DFT results

With SevenNet-l3i5 (machine-learned potential), we obtain for Au1 La1 Pd1 Zn1 (R3m, No. 160) (same cell size and shape as LaPdCuZn) (remark: without LO-TO splitting) a top optical phonon of 209 cm⁻¹.
With DFT-r2SCAN, we obtain for wurtzite CdO (P63mc) (+4.5% biaxial strain in the (10-10) plane) a volume of 17 Å³ per atom. Experiment gives unstrained CdO (Fm-3m) a volume of 12.94 Å³/atom (diffraction).
Calculations on S2 Se2 Sn1 Ti1 (C2, No. 5) with DFT-PBEsol yield an energy of formation of -0.6 eV per atom.
Calculations on Mo1 S2 Se2 Ta1 (P-6m2, No. 187) with DFT-PBEsol yield a calculated band gap of 0.0 eV.
With DFT-r2SCAN, we obtain for Ni3 Se4 V1 (P-43m, No. 215) (remark: without LO-TO splitting) a top optical phonon of 349 cm⁻¹.
With r2SCAN+D3(BJ)-ATM, we obtain for At1 La3 O4 (P4/mmm, No. 123) a static permittivity of 17.
With DFT-HSE06, we obtain for N3 Ta1 V2 (R32, No. 155) a calculated band gap of 0.0 eV.
Calculations on AuAlO2 (Pna21) with M06-SX yield a calculated band gap of 2.5 eV.